First-principles data

Measurements on undoped HgO (Pnma) find a band gap of 2.2 eV (at an unstated temperature). Calculations on Au_{Hg} in hexagonal HgO (1 in 12) with r2SCAN+D3(BJ)-ATM yield a calculated widest gap in the density of states around E_F of 0.640 eV and a calculated HOMO-LUMO gap of 0.346 eV. With MVS, we obtain for Se_{S} in Ra1 S2 Sr1 (R3̄m, No. 166) (1 in 14) a calculated widest gap in the density of states around E_F of 2.954 eV and a calculated HOMO-LUMO gap of 2.954 eV. Calculations on a neutral Te vacancy (site 5 of 7) in HgZn6Te7 (P1) (28-atom cell) with DSH yield a calculated widest gap in the density of states around E_F of 2.054 eV and a calculated HOMO-LUMO gap of 2.054 eV. In experiments on Ag1 C1 N1 O1 (Cmcm), the optical gap is 4.0 eV (optical). Calculations on Ag1 C1 N1 O1 (Cmcm, No. 63) with DFT-HSE06 yield a calculated widest gap in the density of states around E_F of 3.196 eV and a calculated HOMO-LUMO gap of 3.196 eV.